## rock-salt AgCl(001) surface in Fm-3m, cubic, 11.2 Å film
r2SCAN results
electron affinity (EA): 4.2 eV
expt.: AgCl (Fm-3m): electron affinity = 3 eV

## TiSi3C4 in P3m1, (11-20) surface, 6.3 Å film
PBE results
electron affinity (EA): 3.9 eV

## Sc2Te3 in R-3m, rhombohedral, two-dimensional structure, 2 layers
PBE+D2 results
calculated band gap: 0.3 eV

## SrSiN2 in Cmce, orthorhombic
HSE06@PBE results
calculated band gap: 3.9 eV
expt.: SrSiN2 (P21/c): optical gap = 4.2 eV (roughly, at an unstated temperature)

## ZrN in I4/mmm, tetragonal, H_i^0, under +3% of biaxial strain in the (001) plane, 32-atom cell, Zr-rich
PET-OMAD-S (machine-learned potential) results
E_form: 1.0 eV

## CsRbNi2Cl6 in P-6m2
rVV10+U results
maximum local spin moment: 1.648 μB

## SnS2 in I-42d
LDA results
a: 5.358 Å
c lattice constant: 10.43 Å
density: 4.055 g cm⁻³
mean NN distance: 2.396 Å
minimum interatomic distance: 2.396 Å
expt.: SnS2 (berndtite, P-3m1): density = 4.5 g/cm³ (synthetic)

## Al2NP(11-20) surface in P3m1, trigonal, 6.9 Å film
PBE results
electron affinity (EA): 3.7 eV

## Cu6In3Sc2GaO12 in P-31m
HSE06 results
calculated band gap: 2.0 eV

## FeCoPtNi in Pmm2, (110) surface, 6.3 Å film
PBEsol results
net magnetic moment μ: 1.4 μB/atom

## CuAl5S8 in F-43m, neutral S vacancy (next to 3 Al and 1 Cu), 28-atom cell
PBE results
mean radial displacement of the defect's first coordination shell (positive outward): -0.115 Å
maximum host-atom displacement: 0.603 Å

## ZrSeTe in P-3m1, trigonal, two-dimensional structure, 3 layers
PBE+D3(BJ) results
mean NN distance: 2.747 Å
thickness d from the bottommost to the topmost atom: 16.11 Å
mean interlayer distance: 6.340 Å

## FeCoNi in P3m1, trigonal
EAM (force field) results
volume: 11 A^3/atom

## TiTaNbC3 in Imm2, orthorhombic, V_C^0 (site 2 of 3), 30-atom cell
PBEsol results
density of states N(E) averaged over approximately E_F ± 0.4 eV: 0.308 states/eV per atom

## Ge3C in P-4m2, tetragonal
PBE results
density of states N(E) averaged over approximately E_F ± 0.4 eV: 0.102 states/eV per atom

## Cd2InSbS4Br2 in Cm, monoclinic
PBEsol results
average electron effective mass: 0.34 m_e